DFT results

Calculations on 2H-tungsten diselenide with GFN1-xTB (tight binding) yield a V/N of 18.9 Å³/atom. In experiments on it, the volume is 20.15 Å³/atom (diffraction).

With PBEsol, we obtain for LaMg6Al2 [P4/mmm] (remark: doubtful) a DOS within ~0.2 eV of E_F of 0.397 states/eV per atom.

Calculations on Cd4ZnS3Se2 [Imm2] with LDA yield a calculated E_g^dir of 0.786 eV.

With r²SCAN, we obtain for AlHfNi6 [#123] an intrinsic resistivity at 300 K of 18.2 uOhm cm.

With vdW-DF3-opt2, we obtain for Al4N3Sb [#25] (using the Al4N3As cell parameters) a DOS within ~0.2 eV of E_F of 0.113 states/eV per atom.

With PBEsol, we obtain for AuRbS2Zn [#67] a static dielectric constant of 11.6.

With HSE06, we obtain for V3W2Al [P4/mmm] an E_form of -0.16 eV per atom.

With HISS, we obtain for CdO2Sr [#62] a calculated E_g^dir of 2.838 eV.